Calculations on GeVZr in P6̄2m, no. 189 with DFT-r2SCAN yield a mass per unit volume of 6.86 g/cm3, an energy relative to the most stable decomposition products of 69 meV/atom, a cohesive energy of 5.43 eV atom⁻¹ and a D(E_F) of 0.54 per eV per atom.
With DFT-r2SCAN, we obtain for the (011̄2) facet of FeGe₄Ni₃ in R3, no. 146 an E_surf of 0.78 J/m^2.
With r2SCAN+rVV10, we obtain for NiSnSb2S6 in P21/c a ΔE_f of -0.39 eV atom⁻¹.
Calculations on the (101̄3) facet of Ca₂MgS₃ in P3̄m1, no. 164 with DFT-r2SCAN yield an E_surf of 0.63 J/m^2.
Calculations on HfMn₈Ti₂Zn in Cm, no. 8 with DFT-r2SCAN yield a magnetic moment per atom of 0.00 μB/atom.
With r2SCAN, Reuss's bound at 300 K, we obtain for baria (BaO) in F4̄3m, no. 216 a Reuss bulk modulus K_R at room temperature (r2SCAN) of 51.7 GPa. In the lab, BaO (Fm-3m) shows a bulk modulus of 75.4 GPa.
Calculations on the (100) facet of Fe₅Ga₃ in I4/mmm, no. 139 with DFT-r2SCAN yield an electron work function of 4.13 eV.
Calculations on ordered In₀.₄Al₀.₆N in P6₃mc, no. 186 with DFT-r2SCAN yield an average volume per atom of 12.4 Å3/atom.
With DFT-r2SCAN, we obtain for the (101̄1) facet of dicalcium silicide (Ca₂Si) in P6̄2m, no. 189 an E_surf of 0.79 J/m^2.
Calculations on CaCoCu₃Ge₂O₁₂Ta in P1̄, no. 2 with DFT-HSE06 (remark: the magnetic order is undecided) yield a magnetic moment per atom of 0.05 μB/atom.
Calculations on Zr2TaFe6 in P-3m1 with DFT-r2SCAN yield an average volume per atom of 14.4 Å3/atom.
With DFT-r2SCAN, we obtain for Co₄Mn₂Si in R3̄m, no. 166 (remark: the magnetic order is undecided) a maximum local magnetic moment of 3.20 Bohr magnetons, a magnetic polarization J of 0.00 T, an unsigned degree of spin polarisation at E_F of 0.00 % and a ferromagnetic stabilization energy relative to the lowest competing magnetic order of -1 meV per magnetic atom.
With DFT-r2SCAN, we obtain for FRhSe₃Sr₂ in P4/mmm, no. 123 a ΔE_f of -1.76 eV atom⁻¹.
Calculations on GeO₄V₂ in Fd3̄m, no. 227 with r2SCAN+U yield a maximum local magnetic moment of 2.16 Bohr magnetons, a magnetic polarization J of 0.00 T and a ferromagnetic stabilization energy relative to the lowest competing magnetic order of -277 meV per magnetic atom.
Calculations on AlN₅Ni₂Zr₂ in Pc, no. 7 with DFT-r2SCAN yield a ΔE_f of -1.05 eV atom⁻¹.
With r2SCAN+rVV10, we obtain for the (101) facet of tellurium(IV) oxide (TeO₂) in I4̄2d, no. 122 an E_surf of 0.46 J/m^2.
With r2SCAN+rVV10, we obtain for AsAuC in P3̄, no. 147 a magnetic moment per atom of 0.00 μB/atom.
With r2SCAN+U, we obtain for MoNbO₄ in Cmmm, no. 65 an energy gain ΔE of the lowest spin order identified, collinear or noncollinear, vs. the candidate's own order of 0.0 meV per magnetic atom, an energy lowering due to spin noncollinearity with the structure frozen of 0.0 meV per magnetic atom, an energy gain of noncollinear order over the lowest collinear state of 0.0 meV per magnetic atom, an E(lowest coplanar or collinear) − E(noncoplanar) of 0.0 meV per magnetic atom, an energy gain of the most stable spin configuration, collinear or otherwise, over ferromagnetic alignment of 69 meV per magnetic atom and a magnetisation μ₀M with spins free to rotate of 0.00 T.
With DFT-r2SCAN, we obtain for LaMn₂V in P3, no. 143 a magnetic moment per atom of 0.06 μB/atom.
With DFT-r2SCAN, we obtain for Ba₂CaRuSb₃ in P1̄, no. 2 a ΔE_f of -0.93 eV atom⁻¹.
Calculations on Mg₃PSb in R3̄, no. 148 with r2SCAN+rVV10 yield an average volume per atom of 23.9 Å3/atom.
Calculations on Cu₂IrO₄ in P4₁22, no. 91 with DFT-r2SCAN yield a magnetic moment per atom of 0.43 μB/atom.
With r2SCAN+rVV10, we obtain for Hg₂Se₂Sn in R3̄m, no. 166 (spin-unpolarized) a ΔE_f of -0.26 eV atom⁻¹.
Calculations on rubidium ferrite (RbFeO₂) in P2₁2₁2₁, no. 19 with derived from the RPA on the spins' coupling (on r2SCAN+U's orbitals) yield an E_FM − E_AFM for the lowest antiparallel configuration (RPA) of 328 meV per magnetic atom.
Calculations on CoSe2 in Pbca with DFT-r2SCAN yield a maximum local magnetic moment of 1.12 Bohr magnetons, a magnetic polarization J of 0.23 T, an unsigned degree of spin polarisation at E_F of 100 % and a ferromagnetic stabilization energy relative to the lowest competing magnetic order of 32 meV per magnetic atom.
Calculations on GaN₃Zn₃ in R3m, no. 160 with DFT-r2SCAN yield a magnetic moment per atom of 0.00 μB/atom.
With DFT-r2SCAN, we obtain for C₂N₇Nb₃Zr₆ in P6̄m2, no. 187 a mass per unit volume of 7.42 g/cm3, an energy relative to the most stable decomposition products of 49 meV/atom, a cohesive energy of 7.22 eV atom⁻¹ and a D(E_F) of 0.11 per eV per atom.
Calculations on FeP3N6 in P43212 with r2SCAN+rVV10 yield an average volume per atom of 11.9 Å3/atom.
Calculations on Nb₁₃O₄₄Ru₄ in I4̄, no. 82 with DFT-r2SCAN yield a ΔE_f of -2.34 eV atom⁻¹.
With DFT-PBEsol, we obtain for Cr2AlC MAX phase in P63/mmc a bulk modulus B of 203 GPa. In experiments on it, the bulk modulus is 166 GPa (anvil cell compression).
Calculations on the (221̄) facet of NaO₅OsSi in C2/c, no. 15 with DFT-r2SCAN yield an E_surf of 1.21 J/m^2.
With r2SCAN+rVV10, we obtain for the (103̄) facet of BeIn₄Te₉Zn₂ in C2, no. 5 an IP of 5.38 eV.